| formula | space group | system | functional | remark | top optical phonon [cm-1] | measured |
|---|---|---|---|---|---|---|
| Ca2SrPBi | P4/mmm | - | LDA | without LO-TO splitting | 306 | - |
| KSrBr3 | P4/mbm | - | PBE | without LO-TO splitting | 165 | - |
| NbW | Cmmm | uniaxial [010] strain of +1.5%, laterally clamped | PBE | without LO-TO splitting | 219 | - |
| Te2SiO6 | P21/c | - | SevenNet-l3i5 (machine-learned potential) | without LO-TO splitting | 766 | - |
| NaAgSe | P4/nmm | - | WC | without LO-TO splitting | 169 | - |
| RuGe2 | Fm-3m | at the lattice parameters of RuCu2 | PBEsol | without LO-TO splitting | 233 | - |
| barium aluminum tantalate | Fm-3m | - | r²SCAN+rVV10 | without LO-TO splitting | 791 | - |
| Pd4SiGe | P-6m2 | - | PBEsol | without LO-TO splitting | 295 | - |
| NbW3 | P2/m | - | SevenNet-0 (machine-learned potential) | without LO-TO splitting | 190 | - |
| ZnIn | Pmma | at the lattice parameters of MgZn | PBE | without LO-TO splitting | 186 | - |
| CsGaF4 | I-4m2 | - | LDA | without LO-TO splitting | 618 | - |
| iron monoselenide | - | 2D sheet, +1.5% in-plane biaxial strain | PBE | doubtful; without LO-TO splitting | 319 | - |
| ZnSnN2 | P3m1 | - | SevenNet-l3i5 (machine-learned potential) | without LO-TO splitting | 607 | - |
| TiSiC2 | P3m1 | - | PET-MAD-S 1.6 (machine-learned potential) | without LO-TO splitting | 874 | - |
| Mg6SeTe5 | Cmmm | +2.4% (001) biaxial strain | r2SCAN | without LO-TO splitting | 209 | - |
| FeCo2Ni | R-3m | - | EAM (force field) | without LO-TO splitting | 308 | - |
| BiSbSeTe2 | R3m | at p = 1.5 GPa | PBE+D3 | without LO-TO splitting | 174 | - |
| wurtzite InN | P63mc | +1.5% biaxial strain in the (10-10) plane, other dimensions held | PBEsol | without LO-TO splitting | 537 | InN (F-43m): highest zone-centre phonon = 457 cm⁻¹ (film, Raman scattering) |
| cubic caesium hexafluoroaluminate | - | uniaxial [111] strain of -1% | PBEsol | without LO-TO splitting | 548 | - |
| molybdenum dinitride | P63/mmc | - | PBEsol | without LO-TO splitting | 1138 | - |
| Li2PbPBi | P4mm | - | PET-MAD-S 1.6 (machine-learned potential) | without LO-TO splitting | 427 | - |
| CdHg2Te3 | C2 | uniaxial [100] strain of +1.5% | PBE | without LO-TO splitting | 172 | - |
| titanium monoaluminide | P-6m2 | -0.8% (11-20) biaxial strain | r2SCAN | without LO-TO splitting | 361 | - |
| Tl3BiCl6 | Fm-3m | - | MACE-MPA-0+D3(BJ) (machine-learned potential) | without LO-TO splitting | 275 | - |
| rock-salt hafnium(IV) carbide | Fm-3m | - | LDA | without LO-TO splitting | 457 | - |
| Ga5N4Sb | I-4m2 | - | PET-OMAD-S (machine-learned potential) | without LO-TO splitting | 678 | - |
| Mg3Zn3S4Se2 | Cm | - | SevenNet-l3i5 (machine-learned potential) | without LO-TO splitting | 334 | - |
| lithium metaniobate | R-3c | - | PBEsol | without LO-TO splitting | 801 | LiNbO3 (R-3): highest zone-centre phonon = 738 cm⁻¹ (powder, Raman scattering) |
| AuCuHgI4 | P222 | - | PBEsol | without LO-TO splitting | 165 | - |
| CdIn2Se2Te2 | C2 | - | SevenNet-l3i5 (machine-learned potential) | without LO-TO splitting | 181 | - |
| GeSi2O6 | C2 | uniaxial [100] strain of +3% | r2SCAN | without LO-TO splitting | 1117 | - |
| GeGa2Te4 | I-4m2 | - | PET-MAD-S 1.6 (machine-learned potential) | without LO-TO splitting | 203 | - |